First-principles data

crystal	symmetry	functional	volume [Å3/atom]	experimental value
BaYSe2F	P4/mmm	LDA	25.6	-
C6F15P	R-3	HSE06+D3	12.8	volume = 12.85 Å³/atom (100 K, diffraction)